Computed values

Sc2InAlN4 (P2/m) was studied in DFT (PBE) (remark: without LO-TO splitting), where its highest-frequency Γ mode without LO–TO splitting equals 661 cm^-1.

CaSe3 (Pmm2) was studied in SevenNet-0 (machine-learned potential) (remark: without LO-TO splitting), where its highest-frequency Γ mode without LO–TO splitting equals 223 cm^-1.

Within DFT (PBEsol), B2 CoFe (remark: without LO-TO splitting) is found to have a highest-frequency Γ mode without LO–TO splitting of 249 cm^-1.

Within DFT (PBE), ZrGeO4 (I-4m2) (remark: without LO-TO splitting) is found to have a highest-frequency Γ mode without LO–TO splitting of 686 cm^-1. In experiments on ZrGeO4 (I41/a), the highest zone-centre phonon is 802 cm⁻¹ (powder, Raman spectroscopy).

Sn4HfGe3 (P3m1) was studied in SevenNet-l3i5 (machine-learned potential) (remark: without LO-TO splitting), where its highest-frequency Γ mode without LO–TO splitting equals 222 cm^-1.

Within DFT (PBEsol), a sheet of InGaTe2 (remark: without LO-TO splitting) is found to have a highest-frequency Γ mode without LO–TO splitting of 249 cm^-1.

Ta2CoAl (Pmmm) was studied in PET-OMat-S (machine-learned potential) (remark: without LO-TO splitting), where its highest-frequency Γ mode without LO–TO splitting equals 346 cm^-1.

Within PBEsol+U, CdZnTe2 (P3m1) (remark: without LO-TO splitting) is found to have a highest-frequency Γ mode without LO–TO splitting of 176 cm^-1.

InAlPSb (R3m) was studied in DFT (PBEsol) (remark: without LO-TO splitting), where its highest-frequency Γ mode without LO–TO splitting equals 410 cm^-1.

NaSr2SiI (P4mm) (+2% uniaxial strain along [001], other dimensions held) was studied in DFT (r2SCAN) (remark: without LO-TO splitting), where its highest-frequency Γ mode without LO–TO splitting equals 254 cm^-1.

Within r2SCAN+D3(BJ)-ATM, CdCl2 (R-3m) (+2% biaxial strain in the (0001) plane) (remark: without LO-TO splitting) is found to have a highest-frequency Γ mode without LO–TO splitting of 225 cm^-1.

Within PET-OMat-S (machine-learned potential), YInAlN3 (Amm2) (remark: without LO-TO splitting) is found to have a highest-frequency Γ mode without LO–TO splitting of 634 cm^-1.

Within DFT (PBE), rock-salt GaN (Fm-3m) (remark: without LO-TO splitting) is found to have a highest-frequency Γ mode without LO–TO splitting of 209 cm^-1. Experiment gives GaN (F-43m) a highest zone-centre phonon of 552 cm⁻¹.

KNa4AuSb2 (R-3m) was studied in SevenNet-0+D3(BJ) (machine-learned potential) (remark: without LO-TO splitting), where its highest-frequency Γ mode without LO–TO splitting equals 185 cm^-1.

W2In2PC (Amm2) was studied in MACE-MPA-0 (machine-learned potential) (remark: without LO-TO splitting), where its highest-frequency Γ mode without LO–TO splitting equals 381 cm^-1.

AlB2-type HfB2 (P6/mmm) was studied in rev-vdW-DF2 (remark: without LO-TO splitting), where its highest-frequency Γ mode without LO–TO splitting equals 805 cm^-1.